{"formula": "ordered PbZr0.5Ti0.5O3", "sg": "P4/mmm", "case": "relaxed from Pmmm", "xc": "LAK", "cell volume per atom [Å³ per atom]": 14}
{"formula": "Zr4Ti2NbMoSi8", "sg": "Cm", "xc": "PET-OMat-S (machine-learned potential)", "cell volume per atom [Å³ per atom]": 16}
{"formula": "HfTiSi2", "sg": "P21/m", "case": "-1.6% biaxial strain in the (001) plane", "xc": "PBEsol", "cell volume per atom [Å³ per atom]": 15}
{"formula": "ordered Cd0.25Zn0.75O", "sg": "Amm2", "case": "+1.5% (001) biaxial strain", "xc": "PBE", "cell volume per atom [Å³ per atom]": 14}
{"formula": "ZrTa2C3", "sg": "P-3m1", "case": "+2.4% (0001) biaxial strain", "xc": "PET-OMat-S (machine-learned potential)", "cell volume per atom [Å³ per atom]": 12}
{"formula": "FeCoNi2B2", "sg": "Fmm2", "xc": "PET-OMat-S (machine-learned potential)", "cell volume per atom [Å³ per atom]": 9}
{"formula": "alpha-tin", "sg": "Fd-3m", "xc": "PBE+SOC", "cell volume per atom [Å³ per atom]": 37, "measured": "volume 34.19 Å³/atom (diffraction)"}
{"formula": "FePtPdNi", "sg": "Pmmm", "xc": "PBE", "cell volume per atom [Å³ per atom]": 14}
{"formula": "cubic SRO", "sg": "Pm-3m", "xc": "LDA", "remark": "doubtful", "cell volume per atom [Å³ per atom]": 12, "measured": "SrRuO3 (Pnma): volume 12.08 Å³/atom (diffraction)"}
{"formula": "Sr2ZrRuO6", "sg": "P4/mmm", "xc": "LDA", "remark": "doubtful", "cell volume per atom [Å³ per atom]": 13}
{"formula": "Co2PtPdSi2", "sg": "P-4m2", "case": "+3% [001] uniaxial strain", "xc": "PBEsol", "cell volume per atom [Å³ per atom]": 14}
{"formula": "Co3NiSi8", "sg": "C2/m", "case": "+1% [100] uniaxial strain", "xc": "PBE", "cell volume per atom [Å³ per atom]": 13}